Calculated properties

crystal, space group, system, method, result, experimental value
GdHg2, P6/mmm, -, r2SCAN meta-GGA, cell volume per atom 24.1 Å3/atom, -
zircon-type LaPO₄, -, "gap: HSE06, wavelength: 257, thickness: 500", "r²SCAN with independent particles and HSE06's gap, at 257 nm", refractive index n at 257 nm (below the direct band gap) 1.81; birefringence Δn at 257 nm for a photon energy below the direct gap 0.090, -
La₂SeS₂, Pnma, -, HSE06 hybrid DFT, "calculated smallest direct band-gap energy E_g,dir 1.54 eV; crystallographic density D_x 5.34 g/cm³; energy above the lowest-energy combination of other phases 24 meV per atom", -
hafnium oxide HfO₂, Pca2₁, -, r2SCAN meta-GGA, total magnetic moment per atom 0.00 μ_B/atom, -
Fe3Pt, R-3m, "double counting: fixed, kelvin: 600", PBEsol+DMFT at 600 K with a fixed double counting, relative DMFT spectral weight of the magnetic ions at the poorer gap edge (taken as 0 for no gap or a gap set by a wide band) 0.0 %, -
LiMnGa2O5, C2/m, -, r²SCAN+U, largest atomic magnetic moment 3.37 Bohr magnetons; saturation magnetisation μ_0M_s 0.00 T; energy of the lowest non-ferromagnetic order relative to the ferromagnetic state -43 meV per magnetic atom, -
BaCuHSe, P4/nmm, -, r²SCAN+rVV10, cell volume per atom 19.9 Å3/atom, -
vanadium nickel boride VNiB₂, Pnma, -, r2SCAN meta-GGA, elastic shear modulus 141 GPa; elastic modulus 358 GPa, -
Ta₂Nb₃Si₃B, Cmcm, -, DFT (PBE), crystallographic density D_x 9.16 g/cm³; energy above the lowest-energy combination of other phases 6 meV per atom; cohesive energy 7.04 eV atom⁻¹; electronic density of states at the Fermi level N(E_F) 0.48 per eV per atom, -
gamma-Fe2SiO4, Fd-3m, -, DFT (PBE), total magnetic moment per atom 1.14 μ_B/atom, -
lanthanum cobalt aluminum oxide La₂CoAlO₆, R3̄, -, r²SCAN+U, cell volume per atom 10.9 Å3/atom, -
LiMgMn2O4, C2/c, -, PBE+U, cell volume per atom 10.2 Å3/atom, -
CaB2O4, I-4, -, r2SCAN meta-GGA, crystallographic density D_x 3.16 g/cm³; cohesive energy 6.53 eV atom⁻¹, "CaB2O4 (calciborite, Pccn): density = 2.878 g/cm³"
intermetallic U₂Fe₂Sn, P4/mbm, non-spin-polarized, r2SCAN meta-GGA, crystallographic density D_x 13.45 g/cm³; cohesive energy 4.60 eV atom⁻¹; electronic density of states at the Fermi level N(E_F) 0.355 per eV per atom, -
lithium copper sulfide LiCuS, Cmcm, -, r2SCAN meta-GGA, total magnetic moment per atom 0.00 μ_B/atom, -
intermetallic FeCo₅Pt₂, P4/mmm, -, r2SCAN meta-GGA, cell volume per atom 12.3 Å3/atom, -
SrYbGa4, P6/mmm, -, r2SCAN meta-GGA, formation energy -0.61 eV atom⁻¹, -
sodium lithium iron oxide NaLiFe₂O₄, Cm, -, r²SCAN+U, largest atomic magnetic moment 4.00 Bohr magnetons; saturation magnetisation μ_0M_s 0.00 T; energy of the lowest non-ferromagnetic order relative to the ferromagnetic state -1 meV per magnetic atom, -
intermetallic LaLuAg₂Au₂, Imm2, -, r2SCAN meta-GGA, compression modulus 82 GPa, -
Pb2NiWO6, R3, -, r²SCAN+U, formation energy -1.70 eV atom⁻¹, -
cobalt titanium silicide Co₂TiSi, Fm3̄m, -, r²SCAN+rVV10, largest atomic magnetic moment 1.17 Bohr magnetons; saturation magnetisation μ_0M_s 0.50 T; absolute value of the spin polarization at E_F 100 %; energy of the lowest non-ferromagnetic order relative to the ferromagnetic state 145 meV per magnetic atom, "net moment = 0.49 μB/atom (at 5 K, by SQUID magnetometry, on a polycrystal)"
Mg3CoNi2, Fd-3m, "double counting: fixed, kelvin: 600", PBEsol+DMFT at 600 K with a fixed double counting, relative DMFT spectral weight of the magnetic ions at the poorer gap edge (taken as 0 for no gap or a gap set by a wide band) 0.0 %, -
copper vanadium fluoride CuVF₈, P2₁2₁2, -, r²SCAN+U, cell volume per atom 11.7 Å3/atom, -
intermetallic YPtAl, Pnma, -, r2SCAN meta-GGA, cell volume per atom 19.6 Å3/atom, -
cadmium manganese oxide CdMn₃O₄, R3̄m, start: r²SCAN, spin-polarised G₀W₀@r²SCAN, energy of the lowest unoccupied d state above the CBM (G0W0 from r2SCAN) 3.05 eV, -
Cr₂VSbO₈, Imm2, -, DFT (PBE), cell volume per atom 10.5 Å3/atom, -
chalcopyrite TlAgTe₂, -, non-spin-polarized, r²SCAN+rVV10, crystallographic density D_x 6.82 g/cm³; cohesive energy 2.75 eV atom⁻¹; electronic density of states at the Fermi level N(E_F) 0.01 per eV per atom, -
TiV, P4/nmm, -, DFT (PBE), cell volume per atom 15.4 Å3/atom, -
praseodymium aluminum silicide PrAlSi, I4₁md, -, r2SCAN meta-GGA, cell volume per atom 22.1 Å3/atom, -
Rb₂HfOF₄, Pnma, -, DD-r²SCANH with spin-orbit coupling, calculated energy gap 9.37 eV, -
intermetallic Rb₂NaAu₃Bi₂, C2/m, -, HSE06 hybrid DFT, calculated energy gap 1.03 eV, -
cesium bismuth oxide Cs₃BiO₄, P4̄2₁c, -, DFT (PBE), formation energy -1.23 eV atom⁻¹, -